Calculated properties

GaB4N3P2 (R3m) by revTPSS (remark: doubtful: it includes the strain energy of another functional's geometry) → E_f -0.28 eV/atom
CaTeF6 (C2/m) by DD-RSH-CAM → calculated E_g 8.45 eV
Fe14CoGa (Cmmm) by DFT-r2SCAN (remark: doubtful: it includes the strain energy of another functional's geometry) → E_f -0.04 eV/atom
LaAlSiO5 (C2/c) by DFT-HSE06 → calculated E_g 6.72 eV
MgVBr6 (R-3), +3% biaxial strain in the (0001) plane by OFR2 → calculated E_g 0.00 eV
Ge2Bi2Se5 (Cm) by MGGAC → hole effective mass (harmonic mean over directions) 0.426 m₀
LiMgSc8Ag2Zn4 (P2/m) by DFT-r2SCAN → E_f -0.27 eV/atom
TiCu2Al (P63/mmc), +1.5% biaxial strain in the (0001) plane by r2SCAN-L → volume 14.3 Å3/atom [lab value: unstrained TiCu2Al (Fm-3m): volume 13.66 Å³/atom (diffraction)]
ThMn2Si2 (I4/mmm), ferromagnetic alignment by DFT (LDA) → near-Fermi-level density of states (DOS, window half-width ≈ 0.4 eV) 0.851 states/eV per atom, spin polarization near the Fermi level -22.99 %, largest atomic spin magnetic moment 1.544 Bohr magnetons [lab value: ThMn2Si2 (tetragonal, I4/mmm): ordered moment 1.75 μB (for Mn)]
Sr2CaRuO6 (I4/m) by r2SCAN+SOC → calculated E_g 0.00 eV
K2YAsO4 (P2/m) by MACE-MPA-0 (machine-learned potential) → bulk elastic modulus 80 GPa
orthorhombic tridymite (SiO2) (C2221) by DFT-HSE06 → volume 15.5 Å3/atom [lab value: volume 15.08 Å³/atom (diffraction)]
PtZrSnSe6 (P312), using the HfZrSnSe6 cell parameters by TM → calculated E_g 0.53 eV
hexagonal C40 titanium disilicide, biaxially strained by -2% in the (10-10) plane by DFT-PBEsol → volume 13.4 Å3/atom [lab value: unstrained TiSi2 (Fddd): volume 14.14 Å³/atom (diffraction)]
PbCd4S3Se2 (I4mm) by DFT-r2SCAN → E_f -0.63 eV/atom
La5Zn3 (P6_3/mcm) by DFT-HSE06 (remark: doubtful: it includes the strain energy of another functional's geometry) → E_f -0.16 eV/atom